First-principles data

## Hf$_{6}$N$_{6}$Pb$_{2}$Sc (space group #164)
r²SCAN results
volume: 14.8 A^3/atom

## Al$_{6}$Na$_{8}$O$_{24}$SSi$_{6}$ (space group #195)
r²SCAN results
calculated bandgap: 3.69 eV

## wurtzite aluminum monophosphide, silicon-on-phosphorus substitution
r²SCAN+rVV10, against HSE06's band edges results
depth of the impurity acceptor level above the top of the valence band: 0.77 eV
distance of the deepest charge transition level from the closer band edge: 0.77 eV

## Sb$_{2}$Sn$_{5}$Te$_{2}$ (space group #164)
HSE06 results
calculated bandgap: 0.00 eV

## CdO$_{6}$Sb$_{2}$ (space group #136)
r²SCAN results
volume: 12.3 A^3/atom

## BaO3 (space group P-421m)
r²SCAN+rVV10 results
volume: 14.3 A^3/atom

## AuS$_{2}$Tl (space group #53)
r²SCAN results
incompressibility: 28 GPa

## Co2TiSi (space group P4/mmm)
r²SCAN results
E$_{f}$: -0.44 eV/atom
expt.: Co2TiSi (Fm-3m): formation enthalpy = -0.636 eV per atom (give or take 0.018, at 298 K, by direct synthesis calorimetry)

## AlPd$_{6}$Ta (space group #194), neutral palladium monovacancy
r²SCAN with the RPA's correction results
RPA-corrected palladium vacancy formation energy: 2.26 eV

## Sc3SiSe2 (space group C2/c)
r²SCAN results
magnetic moment per atom: 0.00 μ_B/atom

## thiospinel CuRh$_{2}$S$_{4}$ (1 1 1)
r²SCAN results
workfunction: 5.04 eV

## O$_{4}$Pd$_{3}$Sr (space group #223)
HSE06 results
calculated bandgap: 0.32 eV
expt.: band gap = 0.22 eV (cubic NaPt3O4-type, ceramic, transport measurements)